{"compound": "monoclinic Si5C3", "space_group": "No. 8", "system": "under biaxial strain of -1.6% in the (001) plane", "method": "GFN1-xTB (tight binding)", "mean atomic volume [Å^3/atom]": 13.4}
{"compound": "Pb2ZrNbO6", "space_group": "P4/mmm", "method": "PBEsol", "mean atomic volume [Å^3/atom]": 13.7}
{"compound": "SnSb2Te4", "system": "2D sheet", "method": "PBE", "remark": "without LO-TO splitting", "highest-frequency Γ mode without LO–TO splitting [cm⁻¹]": 163}
{"compound": "monoclinic ordered Cd0.625Hg0.375Te", "space_group": "No. 6", "system": "Pm configuration, 50% heteroatomic pairs", "method": "PET-OMat-S (machine-learned potential)", "formation energy [eV/atom]": -0.34}
{"compound": "tetragonal La2YAlO6 (lanthanum yttrium aluminum oxide)", "space_group": "No. 123", "method": "PBE", "remark": "doubtful", "orientationally averaged effective hole mass (harmonic average) [m0]": 0.676}
{"compound": "orthorhombic LuRe2SiC", "space_group": "No. 63", "system": "fixed LaRe2SiC cell", "method": "PBE", "density of states within about 0.2 eV of the Fermi energy [states/eV per atom]": 0.487}
{"compound": "tetragonal perovskite PbTiO3", "system": "-2.25% [001] uniaxial strain, lateral dimensions fixed", "method": "SevenNet-0 (machine-learned potential)", "strain energy per atom [meV atom⁻¹]": 0.777, "σ (uniaxial, tension positive) [GPa]": -0.753}
{"compound": "Zn7Se2Te5", "space_group": "R3m", "method": "PBE", "mean atomic volume [Å^3/atom]": 27.8}
{"compound": "tetrataenite (NiFe)", "system": "under biaxial strain of -0.5% in the (001) plane", "method": "PBE", "net magnetic moment μ [μB per atom]": 1.61, "expt.": "unstrained NiFe (alloy, Fm-3m): saturation moment per atom 1.64 μB (magnetic induction)"}
{"compound": "orthorhombic Li12Mn4SO11", "space_group": "No. 38", "system": "under biaxial strain of +3% in the (010) plane", "method": "PBEsol", "remark": "not the ground state", "mean atomic volume [Å^3/atom]": 11.0}
{"compound": "hexagonal TaP (tantalum phosphide)", "space_group": "No. 187", "method": "r²SCAN", "lowest q = 0 optical phonon frequency ν_opt (minus sign if imaginary) [cm⁻¹]": 321.2}
{"compound": "monoclinic Ni3Cu3Sn2 intermetallic", "space_group": "No. 6", "system": "under biaxial strain of +3% in the (001) plane", "method": "PET-OMat-S (machine-learned potential)", "mean atomic volume [Å^3/atom]": 14.1}